First-principles data

At the DD-r²SCANH level, double perovskite Cs$_2$ScAgBr$_6$ shows a theoretical band gap of 5.38 eV.

According to PBE0, tetragonal Sn$_2$Si$_5$C (I$\bar{4}$, No. 82) ((001) in-plane biaxial strain of +2.4%) has a theoretical band gap of 1.16 eV.

At the DD-r²SCANH level, monoclinic C$_8$H$_6$S$_2$ (P2$_1$/c, No. 14) (ε_[001] = -0.75%, uniaxial) shows a theoretical band gap of 4.76 eV.

At the DD-RSH-CAM level, orthorhombic gallium vanadate (Cmmm, No. 65) (keeping the GaTaO$_4$ lattice) shows a theoretical band gap of 2.24 eV.

According to PBEsol, monoclinic Co$_2$Ag$_2$Ir$_3$ intermetallic (Cm, No. 8) ((001) in-plane biaxial strain of +1.6%) has a theoretical band gap of 0.00 eV.

According to M06-SX, tetragonal BaAg$_2$GeSe$_4$ (I$\bar{4}$2m, No. 121) has a theoretical band gap of 1.13 eV. When BaAg2GeSe4 (I222) is measured, the band gap is 1.57 eV (298 K, diffuse reflectance).

At the HSE06 level, monoclinic NbPtAg$_3$Pd intermetallic (Pm, No. 6) (Pm atomic arrangement) shows a theoretical band gap of 0.00 eV.

At the HSE06@PBE level, cubic tin dioxide (Fd$\bar{3}$m, No. 227) (+1.5% shear deformation between [110] and [001]) shows a theoretical band gap of 3.61 eV. Experimentally, unstrained SnO2 (P42/mnm) has a band gap of 3.47 eV (298 K).

According to r2SCAN, tetragonal Ti$_4$ZrC$_4$ (titanium zirconium carbide) (I4/m, No. 87) has a theoretical band gap of 0.00 eV.

At the HSE06 level, tetragonal ordered BeS$_{0.5}$Se$_{0.5}$ (I$\bar{4}$2d, No. 122) (-3% biaxial strain in (100), no Poisson relaxation) shows a theoretical band gap of 3.41 eV.

At the HSE06 level, orthorhombic Co$_2$InAg$_3$Au$_4$ intermetallic (Amm2, No. 38) (remark: not the ground state) shows a theoretical band gap of 0.00 eV.

According to r2SCAN, hexagonal CaAlGe (calcium aluminum germanide) (P$\bar{6}$m2, No. 187) (keeping the BaAlGe lattice) has a theoretical band gap of 0.00 eV.

At the HSE06+D3(BJ) level, C4HN5 (P21/c) (+1.6% biaxial strain in the (010) plane) shows a theoretical band gap of 5.24 eV.

At the HSE06+D3 level, orthorhombic selenium dioxide (P2$_1$2$_1$2$_1$, No. 19) shows a theoretical band gap of 4.79 eV.

At the WC level, Ba2BiSbO6 (C2/m) shows a theoretical band gap of 1.76 eV.

At the PBEsol level, monoclinic ordered Ga$_{0.25}$Al$_{0.75}$P$_{0.5}$Sb$_{0.5}$ (Cm, No. 8) ((001) in-plane biaxial strain of +3%) (remark: doubtful: the gap is so narrow that the bands may be crossed or inverted) shows a theoretical band gap of 0.05 eV.

According to HSE06, cubic ordered HgS$_{0.25}$Te$_{0.75}$ (P$\bar{4}$3m, No. 215) ((001) in-plane biaxial strain of +1.5%) has a theoretical band gap of 0.00 eV.

According to rev-vdW-DF2, cubic Cu$_3$BiS$_4$ (copper bismuth sulfide) (P$\bar{4}$3m, No. 215) has a theoretical band gap of 0.00 eV.

According to LDA, triclinic C$_5$H$_5$BrNO$_4$Re (P$\bar{1}$, No. 2) (pressure: 3 GPa) has a theoretical band gap of 2.69 eV.

At the HSE06 level, monoclinic C$_6$H$_8$Cl$_2$N$_2$Ni (P2/c, No. 13) shows a theoretical band gap of 3.69 eV.

According to r2SCAN, Y4Ag3Cd (P4/mmm) has a theoretical band gap of 0.00 eV.

According to LAK, tetragonal ordered Mg$_{0.5}$Hg$_{0.5}$GeP$_2$ (I$\bar{4}$, No. 82) (+2.4% [001] uniaxial strain, lateral dimensions fixed) has a theoretical band gap of 1.65 eV.

According to r2SCAN, tetragonal HfTiCu intermetallic (P4/nmm, No. 129) ((110) in-plane biaxial strain of -1.5%) has a theoretical band gap of 0.00 eV.

At the HSEsol level, orthorhombic BaPb$_3$S$_4$ (barium lead sulfide) (Cmmm, No. 65) shows a theoretical band gap of 1.32 eV.

At the HSE06 level, orthorhombic ordered MgS$_{0.5}$Te$_{0.5}$ (Fdd2, No. 43) shows a theoretical band gap of 3.35 eV.

At the HSE06 level, orthorhombic YAlGeO$_5$ (Pbam, No. 55) ((010) in-plane biaxial strain of +1.5%) shows a theoretical band gap of 5.81 eV.

At the HSE12 level, NiSe2 (C2/m) shows a theoretical band gap of 0.00 eV.

At the MN12-SX level, orthorhombic ordered Mg$_{0.75}$Zn$_{0.25}$Se$_{0.75}$Te$_{0.25}$ (Pmm2, No. 25) (keeping the Cd$_3$ZnSe$_3$Te lattice) shows a theoretical band gap of 2.38 eV.

According to AK13, chalcostibite copper antimony disulfide (pressure: 3 GPa) has a theoretical band gap of 1.25 eV. When CuSbS2 (Pnma) at ambient pressure is measured, the band gap is 1.5 eV (approximate).

At the LAK level, rhombohedral YSc$_2$Ga$_2$N$_5$ (yttrium scandium gallium nitride) (R3m, No. 160) shows a theoretical band gap of 1.45 eV.

According to HSE06+D3, hexagonal ordered W$_{0.25}$Mo$_{0.75}$Se$_2$ (P$\bar{6}$m2, No. 187) ((0001) in-plane biaxial strain of -1%) has a theoretical band gap of 1.47 eV.

At the HSE06 level, tetragonal Ni$_2$Cu$_2$Al$_3$ intermetallic (I4mm, No. 107) ((001) in-plane biaxial strain of +1.2%) shows a theoretical band gap of 0.00 eV.